Computed values

Crystal & Space group & System & measured & Method & Cell volume per atom [Å³/atom] \\
\hline
ScVSb & I4/mmm, #139 & - & - & PBEsol & 19 \\
ordered Sb2S1.5SeTe0.5 & P3m1, #156 & - & - & MACE-MPA-0+D3(BJ) (machine-learned potential) & 26 \\
Ag7Al & Fmmm, #69 & - & - & GFN1-xTB (tight binding) & 19 \\
dimorphite (tetraarsenic trisulfide) & - & pressurized to 1.5 GPa & As4S3 (Pnma) at ambient pressure: volume 26.28 Å³/atom (diffraction) & HSE06+D3 & 25 \\
BaMoS4 & I41/a & +0.8% biaxial strain in the (001) plane & - & r2SCAN & 29 \\
GdOCl (gadolinium oxychloride) & P4/nmm, #129 & under uniaxial strain of +1.5% in the [001] direction & - & SevenNet-0 (machine-learned potential) & 18 \\
AgC4N3 (silver tricyanomethanide) & Ima2, #46 & pressurized to 6 GPa & - & SevenNet-l3i5+D3(BJ) (machine-learned potential) & 13 \\
Au2GeSe3 & Cmc21, #36 & -1.5% isotropic strain within the (100) plane & - & r²SCAN+D3(BJ) & 26 \\
Sr2ZrPdO6 & Fm-3m, #225 & - & - & PET-OMat-S (machine-learned potential) & 13 \\
Hf2Pt3Ni3 & Pmmm, #47 & - & - & PBEsol & 14 \\
Rh2Pt2Cu3 & C2/m, #12 & - & - & PBEsol & 13 \\
TaMoCN & P3m1, #156 & - & - & PBEsol & 11 \\